{"compound": "ZrTi7Sn16O32", "space_group": "I222", "method": "r2SCANh", "volume [Å³ per atom]": 16}
{"compound": "RbAg5Se3", "space_group": "P4/nbm", "method": "r2SCAN", "volume [Å³ per atom]": 23, "observed": "volume 22.83 Å³/atom (diffraction)"}
{"compound": "zabuyelite (lithium carbonate)", "space_group": "C2/c", "method": "r2SCAN", "volume [Å³ per atom]": 10, "observed": "volume 9.73 Å³/atom (diffraction)"}
{"compound": "Al16Si8TeSe7", "space_group": "I-4", "method": "r2SCANh", "volume [Å³ per atom]": 24}
{"compound": "MgScAlO4", "space_group": "R3m", "method": "r2SCAN", "volume [Å³ per atom]": 11}
{"compound": "Hf5Zr20C25O", "space_group": "I4", "system": "ISPIN = 1", "method": "r2SCAN", "volume [Å³ per atom]": 13}
{"compound": "BaIn2", "space_group": "Imma", "method": "r2SCAN", "volume [Å³ per atom]": 33}
{"compound": "Mg14AlBi", "space_group": "P-6m2", "method": "r2SCAN", "volume [Å³ per atom]": 22}